According to PET-OMat-S (machine-learned potential), NbSi2C3 in I-4m2, tetragonal has an E_f of 0.06 eV per atom.

At the PET-OMAD-S+D3(BJ) (machine-learned potential) level, Mg2SnSiN4 in I-4, tetragonal (uniaxial strain ε = -1.6% along [001]) shows a volume of 12.0 Å3/atom.

In the lab, unstrained VBO3 (R-3c) shows a saturation moment per atom of 0.362 μB (single crystal, static magnetisation). At the PBE level, calcite-type VBO3 (+2.4% equibiaxial strain in (0001), other strain components zero) shows a magnetic moment of 0.40 Bohr magnetons per atom.

At the SevenNet-l3i5 (machine-learned potential) level, PdNiCuAg in Cm, monoclinic shows a volume of 14.2 Å3/atom.

According to r2SCAN, PbSi3C2Ge2 in Cmm2 has a volume of 16.9 Å3/atom.

In the lab, CuZn (Pm-3m) shows a shear modulus of 36.9 GPa (298 K, Hill average of single-crystal elastic constants, ultrasonic), a C11 of 127.9 GPa (beta-brass, single crystal, 298 K, ultrasonic pulsing) and a C12 of 109.7 GPa (experiment). In the lab, CuZn (bcc) shows a Young's modulus of 98.067 GPa (polycrystal). At the PBE level, β-brass (CuZn) shows an average DOS within approximately ±0.2 eV of the Fermi level of 0.252 states/eV per atom, a Fermi velocity averaged over the Fermi surface of 12.85 10⁵ m/s, an isotropic shear modulus μ (Hill approximation) of 33.31 GPa, a VRH Young's modulus of 91.07 GPa, a stiffness matrix element C11 of 122.7 GPa and a stiffness matrix element C12 of 110.1 GPa.

According to LDA, WRe3Se2Te6 in P3m1 (remark: doubtful: it includes the strain energy of another functional's geometry) has an E_f of 0.07 eV per atom.

According to Stillinger-Weber (force field), Cd2SSe in P3m1, trigonal (P3m1 ordered phase, 17% dissimilar pairs) has a volume of 26.2 Å3/atom.

According to MACE-MPA-0 (machine-learned potential), LuScSi2O7 in C2, monoclinic (+1.6% equibiaxial strain in (010), other strain components zero) has a strain energy E_s of 7.044 meV/atom and a ⟨σ_∥⟩ (tension positive) of 5.574 GPa.

According to LDA, Fe3NiO in Pm-3m, cubic has a volume of 10.1 Å3/atom.

At the PBEsol level, Ga2InPSb2 in P3m1 shows a theoretical density of 5.301 g/cm3, a mean NN distance of 2.579 Å, a cell parameter a of 4.259 Å, a unit-cell parameter c of 10.54 Å and a P-site bond length averaged over the 4 nearest neighbours of 2.535 Å.

According to r2SCAN, NbTaC2 in R-3m, rhombohedral (fixed HfTaC2 cell) has an average DOS within approximately ±0.2 eV of the Fermi level of 0.344 states/eV per atom and a Fermi velocity averaged over the Fermi surface of 7.330 10⁵ m/s.

At the PBEsol level, PbIrAs2 in R3m, rhombohedral (pressure: 4 GPa) (remark: doubtful) shows a unit-cell parameter c of 22.96 Å.

At the MACE-MPA-0 (machine-learned potential) level, FePdAgIn in F-43m, cubic (remark: without LO-TO splitting) shows an ω_max(Γ) of 161 cm-1.

According to HSE06, a freestanding sheet of GaP has an EA of 3.56 eV.

According to r2SCAN, LuOs2Si2 in I4/mmm, tetragonal ((100) biaxial strain, ε = +3%) has a volume of 16.9 Å3/atom.

According to PBEsol, Cd2Zn2S3Se in P3m1, trigonal (uniaxial strain ε = +1.5% along [0001]) has a strain energy E_s of 1.362 meV/atom and an applied uniaxial stress (σ > 0 for tension) of 1.390 GPa.

According to PBEsol, GaScAl2O6 in Imm2, orthorhombic has a calculated smallest direct gap of 2.647 eV.

At the SevenNet-0 (machine-learned potential) level, SnSiO4 in I-4 shows an isotropic shear modulus μ (Hill approximation) of 15.36 GPa, a VRH Young's modulus of 35.94 GPa, a stiffness matrix element C11 of 46.81 GPa, a stiffness matrix element C12 of -10.86 GPa, a stiffness matrix element C13 of 14.39 GPa and a stiffness matrix element C33 of 39.55 GPa.

According to PBEsol, Zr2CN in R-3m (+1.5% biaxial strain in the (0001) plane) has an average DOS within approximately ±0.2 eV of the Fermi level of 0.256 states/eV per atom, a Fermi velocity averaged over the Fermi surface of 8.026 10⁵ m/s, a strain energy E_s of 8.528 meV/atom and a ⟨σ_∥⟩ (tension positive) of 7.358 GPa.

At the PET-OMat-S (machine-learned potential) level, VMnAl2B2 in Amm2, orthorhombic shows a minimum optical phonon frequency ω_min at the Γ point (imaginary modes negative) of 217.9 cm-1.

According to PBE, Rh2Co4Ni in Imm2, orthorhombic (-2.4% equibiaxial strain in (100), other strain components zero) has an average DOS within approximately ±0.2 eV of the Fermi level of 1.292 states/eV per atom, a spin polarisation of the electronic states near the Fermi level of -30.77 %, a max. atomic spin moment m_s of 1.761 μB, a strain energy E_s of 23.06 meV/atom and a ⟨σ_∥⟩ (tension positive) of -13.74 GPa.

According to PBE+D3(BJ), beta-GaS in P63/mmc, hexagonal (uniaxial strain ε = -0.75% along [1-100]) has a strain averaged over the two transverse directions of 0.162 %.

According to PBE, a sheet of Nb4Te3SSe4 (+3.2% uniaxial strain along a shortest lattice vector) (remark: doubtful) has a WF of 4.90 eV.

At the PBE+U level, BaScV2O6 in P-1, triclinic shows a volume of 12.3 Å3/atom.

At the PBE level, B2 MnNi in Pm-3m, cubic (remark: not the ground state) shows a magnetic moment of 0.00 Bohr magnetons per atom.

At the PBE+U level, Sr4Co2In2O9 in Fmmm, orthorhombic shows a calculated band gap on the k-point mesh, which may exceed the true gap (0 if below 0.1 eV) of 1.83 eV.

According to r²SCAN+D3(BJ), Hg2ZnSe3 in C2, monoclinic has an ε_∞ (isotropic average) of 7.678 and a directionally averaged long-wavelength refractive index of 2.771.

At the HSE06 level, LiAlCo4Se8 in F-43m, cubic shows a calculated E_g of 1.17 eV.

At the PBE level, RhAl in P63/mmc, hexagonal shows an average DOS within approximately ±0.2 eV of the Fermi level of 0.679 states/eV per atom.

At the PET-OMat-S (machine-learned potential) level, AlAg2Ni in Pmm2 (at 12 GPa) shows a volume of 14.0 Å3/atom.

At the rev-vdW-DF2 level, RuCuAl2 in P4/mmm, tetragonal shows an average DOS within approximately ±0.2 eV of the Fermi level of 0.300 states/eV per atom and a Fermi velocity averaged over the Fermi surface of 6.638 10⁵ m/s.